Calculated properties

| compound | space group | system | theory | remark | result | lab value |
|---|---|---|---|---|---|---|
| Rb₂SBr₆ | Fm3̄m | - | DD-r²SCANH | - | calculated smallest direct gap 3.287 eV | - |
| Cd₃PFI₂ | Pm | - | PBEsol | - | bulk modulus 21 GPa | - |
| niggliite (PtSn) | - | - | HSE06 | - | volume 20.2 Å³/atom | volume 19.78 Å³/atom (diffraction) |
| KYS₂ | R3̄m | +2% equibiaxial strain in (112̄0) | LDA | - | volume 24.9 Å³/atom | unstrained KYS2 (R-3m): volume 25.54 Å³/atom (293 K, diffraction) |
| Sc3In3Ga2N8 | P2/m | -2.4% biaxial strain in the (010) plane | DD-r²SCANH | - | calculated band gap 2.62 eV | - |
| Na₄BaP₂ | R3̄m | - | PET-MAD-S 1.6 (machine-learned potential) | - | shear modulus (Hill average) 20.85 GPa; Young's modulus (Hill average) 51.11 GPa; elastic constant C11 67.98 GPa; elastic constant C12 22.03 GPa; elastic constant C13 11.93 GPa; elastic constant C33 55.26 GPa | - |
| CaCd₂ZnS₄ | R3m | - | PBEsol | - | hole mass (harmonic mean over directions) 0.594 m_e | - |
| Mg5CdZn4Sn2 | I4/mmm | +0.8% biaxial strain in the (001) plane | r2SCAN | without LO-TO splitting | highest zone-center phonon 243 cm-1 | - |
| Ti₂Rh | I4/mmm | - | PBEsol | - | lowest optical phonon at the zone centre (negative if imaginary) 176.8 cm⁻¹ | - |
| FeCr₂S₄ | C2/m | - | PBEsol+DMFT | - | largest lasting moment of a d shell in the paramagnet 0.828 μB; largest instantaneous moment of a d shell 2.132 μB; mass enhancement of the quasiparticles 1.879 | - |
| Ba₄Sr₂Te₅S | Cm | - | PET-OMat-S (machine-learned potential) | - | formation energy -1.81 eV/atom | - |
| KBrF2 | P63/mmc | on the lattice of RbBrF2 | r2SCAN | - | mean distance to the nearest neighbour 2.197 Å; mean distance from the K site to its 6 nearest neighbours 2.826 Å | - |